Computed values

DFT-r2SCAN gives the (001) surface of Ir5Ge2B (I4/mcm) a surface energy of 0.46 J/m2.
r2SCAN+DMFT at 600 K with a fixed double counting gives Fe3Pd5Al (C2, No. 5) (double counting: fixed, kelvin: 600) a magnetic ions' share of the states at the poorer edge of the gap by DMFT, taken as 0 if there is no gap or a wide band sets it of 0.00 %.
the study of a defect in DD-RSH-CAM (with r2SCAN's lattice and size correction) gives interstitial H in Sc2Mo3O12 (Pbcn) a defect's donor level by DD-RSH-CAM, below the conduction-band bottom of 2.52 eV, a defect's acceptor level by DD-RSH-CAM, above the valence-band top of 7.38 eV, a defect's deepest level by DD-RSH-CAM, from the nearer band edge of 2.52 eV and a formation energy of interstitial H⁺ at the valence-band top, from H2 gas, by DD-RSH-CAM of -4.15 eV.
r2SCAN+rVV10 gives CsPt2Te3 (P-3m1, No. 164) a bulk modulus of 25 GPa.
DFT-r2SCAN gives AlHf2TaN4 (P63mc) a density of 11.47 g/cm³, an energy above competing phases of 256 meV/atom, a cohesive energy of 6.88 eV/atom and a states at Fermi level of 0.16 per eV per atom.
r2SCAN+rVV10 predicts that LiRuRhSn (F-43m, No. 216) has a volume of 14.4 Å³/atom.
r2SCAN+U+rVV10 gives CaNi(CO3)2 (R-3) (remark: the magnetic order is undecided) a net moment of 0.20 μB/atom.
r2SCAN+rVV10 predicts that BiAs3O6 (P2_12_12_1, No. 19) has a net moment of 0.00 μB/atom.
DFT-r2SCAN predicts that the TiGe23N32(1 0 0) surface (P-43m, No. 215) has a surface energy of 1.88 J/m2.
r2SCAN+rVV10 gives La4Si2PO8Cl (Pnma) a volume of 16.0 Å³/atom.
r2SCAN+rVV10 gives MgGe2Te3 (P-3m1, No. 164) a density of 5.79 g/cm³, an energy above competing phases of 71 meV/atom and a cohesive energy of 3.23 eV/atom.
DFT-HSE06 gives ZnScGaO4 (P2/m) a least vertical distance from the electrons' band to the next, near its edge, in HSE06, up to 5 eV of 1.62 eV.
r2SCAN+rVV10 predicts that Mg3Mn(BF4)8 (P2/m, No. 10) has a bulk modulus of 19 GPa.
DFT-r2SCAN gives the PbGd2ZrO7(0 1 0) surface (Imma, No. 74) an ionization energy of 5.61 eV.
DFT-r2SCAN gives ScPaHf23Si7O64 (P1) an energy of formation of -3.61 eV/atom.
DFT-r2SCAN predicts that PdTl2 (I4/mcm, No. 140) has a bulk modulus of 66 GPa.
DFT-r2SCAN predicts that Sc2ZrB5 (Cmcm, No. 63) has a density of 4.47 g/cm³, an energy above competing phases of 63 meV/atom, a cohesive energy of 6.44 eV/atom and a states at Fermi level of 0.38 per eV per atom.
r2SCAN+rVV10, without spin-orbit coupling, averaged at 300 K, over all directions predicts that Mg3Te2Se (Cc) has a mean hole mass of 1.27 mₑ.
HSE06 (on a learned potential's structures, which DFT didn't relax again where its forces were small, with any size correction from that potential's own relaxations, and in HSE06's lattice) predicts that ordered Hf0.5Zr0.5O2 (Pban, No. 50) (ion: O, by: vacancy, directions: 3) (remark: here with no correction for the supercell's size) has a migration barrier for O by vacancies in all three directions, by HSE06 of 0.65 eV.
DFT-r2SCAN predicts that Cu2GaS3 (Imm2) has a volume of 18.2 Å³/atom.
DFT-r2SCAN predicts that Pt14IrMoS16 (Cm) has an energy of formation of -0.47 eV/atom.
DFT-PBEsol predicts that CrPdP (P-62m) has a density of 7.73 g/cm³, an energy above competing phases of 176 meV/atom and a states at Fermi level of 0.37 per eV per atom.
DFT-r2SCAN gives InMo3Te3 (P6_3/m, No. 176) a bulk modulus of 37 GPa.
DFT-r2SCAN gives La2Pt2O7 (Fd-3m) a density of 8.85 g/cm³ and a cohesive energy of 5.66 eV/atom.
DFT-r2SCAN predicts that TlTiTe2 (P-3m1, No. 164) has a shear modulus of 19 GPa and a Young's modulus of 49 GPa.
When BN (F-43m) is measured, the volume is 5.91 Å³/atom (diffraction). DFT-HSE06 gives w-boron nitride a volume of 5.8 Å³/atom.
DFT-r2SCAN gives RhZr2Te6 (R-3m) a density of 6.38 g/cm³, a cohesive energy of 4.21 eV/atom and a states at Fermi level of 0.432 per eV per atom.
DFT-r2SCAN gives VMn5RhIr5Pd (I4mm) a net moment of 0.00 μB/atom.
DFT-r2SCAN predicts that Ba8O(O2)7 (C2/m, No. 12) has a shear modulus of 39 GPa and a Young's modulus of 100 GPa.
the study of a defect (r2SCAN, against HSE06's band edges) predicts that P on S's site in Zn3AlAsS3 (Pmn21) has a defect's formation energy in mid-gap, under the growth that favours it of 0.24 eV.
DFT-r2SCAN predicts that Ta3WOs5Ir3Zn4 (R3m, No. 160) has a density of 17.76 g/cm³, a cohesive energy of 6.56 eV/atom and a states at Fermi level of 0.06 per eV per atom.
DFT-r2SCAN predicts that the Pd4Sb(2 0 -1) surface (C2/m, No. 12) has a surface energy of 1.24 J/m2.